Calculated properties

Hf5Si3 (P63/mcm), Hf-site Fe (15-fold site), 1-in-20 replacement by r2SCAN meta-GGA -> density of electronic states g(E) within roughly 0.4 eV on either side of the Fermi level 0.474 states/eV per atom, spin polarization P close to the Fermi level -4.67 %, net spin magnetic moment per cell 3.204 Bohr magnetons, max. atomic spin moment m_s 3.046 Bohr magnetons
SrCuSi3 (I4mm), As substituting for Si (5-fold site), 1 in 27 by r2SCAN meta-GGA -> density of electronic states g(E) within roughly 0.4 eV on either side of the Fermi level 0.218 states/eV per atom
TaSi3C4 (P3m1) by r2SCAN meta-GGA (remark: doubtful: the average over energy may be far from the value at the Fermi level itself, and can even change the other way) -> density of electronic states g(E) within roughly 0.4 eV on either side of the Fermi level 0.239 states/eV per atom
V2WTa2C5 (R3m), neutral vanadium vacancy (site 2 of 2), 40-atom simulation cell by r2SCAN+rVV10 (remark: doubtful: the cells may differ in a second way, such as a distortion that only some of them made, so their differences needn't come from the stated change) -> density of electronic states g(E) within roughly 0.4 eV on either side of the Fermi level 0.376 states/eV per atom
Zr10IrSb5 (C2), Zr-site Sc (site 4 of 6), 1-in-20 replacement by BEEF-vdW -> density of electronic states g(E) within roughly 0.4 eV on either side of the Fermi level 0.849 states/eV per atom
Co21Ga2B6 (Fm-3m), Ir substituting for Co (next to 2 B), 1 in 21 by DFT-LDA -> density of electronic states g(E) within roughly 0.4 eV on either side of the Fermi level 1.318 states/eV per atom, spin polarization P close to the Fermi level -13.08 %, max. atomic spin moment m_s 0.947 Bohr magnetons
Hf3Zr3ZnBi2 (P31m), neutral antisite Hf on the Bi sublattice, 27-atom simulation cell by DFT (PBEsol) -> density of electronic states g(E) within roughly 0.4 eV on either side of the Fermi level 0.744 states/eV per atom
Mo2IrRh (Pmm2), neutral antisite Rh on the Mo sublattice (site 1 of 2), 32-atom simulation cell by HSE06 hybrid DFT -> density of electronic states g(E) within roughly 0.4 eV on either side of the Fermi level 0.550 states/eV per atom
YPd3S4 (Pm-3n), Br substituting for S, 1 in 16 by r2SCAN+D3(BJ) -> density of electronic states g(E) within roughly 0.4 eV on either side of the Fermi level 0.284 states/eV per atom
Hf4NbCN4 (R3m), neutral H interstitial, 30-atom simulation cell by DFT (PBEsol) (remark: doubtful: it relaxed to a cell whose proportions differ from the given one's by over 8%) -> density of electronic states g(E) within roughly 0.4 eV on either side of the Fermi level 0.296 states/eV per atom
InGa3Al2N3AsP2 (P1) by r2SCAN meta-GGA -> density of electronic states g(E) within roughly 0.4 eV on either side of the Fermi level 0.091 states/eV per atom, energy of mixing ΔE_mix (reference states: Ga4Al2N3AsP2 and In4Al2N3AsP2, both in space group R3) 51.26 meV/atom
CrMnSe4, neutral antisite Mn on the Cr sublattice in a sheet, 36-atom simulation cell by DFT (PBEsol) -> density of electronic states g(E) within roughly 0.4 eV on either side of the Fermi level 0.449 states/eV per atom, spin polarization P close to the Fermi level 26.69 %, net spin magnetic moment per cell 30.91 Bohr magnetons, max. atomic spin moment m_s 2.834 Bohr magnetons
ZrNi2Si2 (I4/mmm) by HISS -> density of electronic states g(E) within roughly 0.4 eV on either side of the Fermi level 0.360 states/eV per atom
NbAu2 (P6/mmm), Au-site Fe, 1-in-18 replacement by HISS -> density of electronic states g(E) within roughly 0.4 eV on either side of the Fermi level 0.288 states/eV per atom, spin polarization P close to the Fermi level -20.92 %, max. atomic spin moment m_s 3.471 Bohr magnetons
La2Pd5Ge2 (P4/mmm), neutral Pd vacancy (12-fold site), 36-atom simulation cell by DFT (PBEsol) -> density of electronic states g(E) within roughly 0.4 eV on either side of the Fermi level 0.470 states/eV per atom
HfZrMoN3 (P-6m2), Zr-site Nb (site 1 of 2), 1-in-8 replacement by r2SCAN meta-GGA -> density of electronic states g(E) within roughly 0.4 eV on either side of the Fermi level 0.497 states/eV per atom
Ba2Ag3In4Ga (P-4m2) by WC -> density of electronic states g(E) within roughly 0.4 eV on either side of the Fermi level 0.562 states/eV per atom
NbW2Mo5 (I4/mmm) by SCAN+rVV10 -> density of electronic states g(E) within roughly 0.4 eV on either side of the Fermi level 0.460 states/eV per atom
WB2 (R-3m), neutral O interstitial, 36-atom simulation cell by HSE06 hybrid DFT -> density of electronic states g(E) within roughly 0.4 eV on either side of the Fermi level 0.146 states/eV per atom
Hf2Ta2WC5 (R-3m) by r2SCAN meta-GGA -> density of electronic states g(E) within roughly 0.4 eV on either side of the Fermi level 0.282 states/eV per atom
SrAu4CuGa2 (R-3m), Cu-site Ag, 1-in-4 replacement by DFT (PBEsol) -> density of electronic states g(E) within roughly 0.4 eV on either side of the Fermi level 0.355 states/eV per atom
In6N2P3Sb (Pm), S substituting for P (site 2 of 3), 1 in 6 by optB88-vdW -> density of electronic states g(E) within roughly 0.4 eV on either side of the Fermi level 0.165 states/eV per atom
Mn3Ge (P63/mmc) by HISS -> density of electronic states g(E) within roughly 0.4 eV on either side of the Fermi level 0.381 states/eV per atom, spin polarization P close to the Fermi level -27.97 %, max. atomic spin moment m_s 3.624 Bohr magnetons [lab value: ordered moment = 2.2 μB (for Mn, give or take 0.1, at 10 K, by polarised neutron diffraction, on a single crystal)]
Zr2CuAs4 (P-4m2), neutral Kr interstitial, 28-atom simulation cell by r2SCAN meta-GGA -> density of electronic states g(E) within roughly 0.4 eV on either side of the Fermi level 0.264 states/eV per atom
ScHfPt6 (P4/mmm) by r2SCAN meta-GGA -> density of electronic states g(E) within roughly 0.4 eV on either side of the Fermi level 0.423 states/eV per atom
Ti4C2GeSn (P-6m2), Zn substituting for Sn, 1 in 4 by DFT (PBEsol) -> density of electronic states g(E) within roughly 0.4 eV on either side of the Fermi level 0.402 states/eV per atom
Na3B20 (P2/m) by r2SCAN meta-GGA -> density of electronic states g(E) within roughly 0.4 eV on either side of the Fermi level 0.085 states/eV per atom
Ba2HfTaO6 (Fm-3m), Ba-site K, 1-in-8 replacement by HSE06 hybrid DFT -> density of electronic states g(E) within roughly 0.4 eV on either side of the Fermi level 0.151 states/eV per atom
Au2CuIn2Sn (P-4m2), Cd substituting for In (4-fold site), 1 in 8 by BEEF-vdW -> density of electronic states g(E) within roughly 0.4 eV on either side of the Fermi level 0.368 states/eV per atom
Sr2InAuN2 (P4mm) by vdW-DF-C09 -> density of electronic states g(E) within roughly 0.4 eV on either side of the Fermi level 0.693 states/eV per atom
Mn3Al10 (P63/mmc), Co substituting for Mn, 1 in 6 by HSE06 hybrid DFT -> density of electronic states g(E) within roughly 0.4 eV on either side of the Fermi level 0.285 states/eV per atom, spin polarization P close to the Fermi level -9.16 %, net spin magnetic moment per cell 11.14 Bohr magnetons, max. atomic spin moment m_s 2.744 Bohr magnetons
BaIrGaO6 (P312), neutral O vacancy, 27-atom simulation cell by DFT (PBEsol) -> density of electronic states g(E) within roughly 0.4 eV on either side of the Fermi level 0.613 states/eV per atom